First-principles data

SnSrO3 (P4/mbm, no. 127)
functional: vdW-DF-cx
mean atomic volume: 13.6 A^3/atom
observed: SnSrO3 (Pnma): volume 13.07 Å³/atom (diffraction)

AlSc4N5 (R-3m, no. 166), biaxially strained by -1.2% in the (0001) plane
functional: GGA-PBEsol
mean atomic volume: 10.4 A^3/atom

GeSi3 (P-4m2), +3.6% biaxial strain in the (100) plane, other dimensions held
functional: GGA-PBEsol
calculated electronic band gap: 0.16 eV

InGa3N4 (P3m1)
functional: r²SCAN
mean atomic volume: 12.4 A^3/atom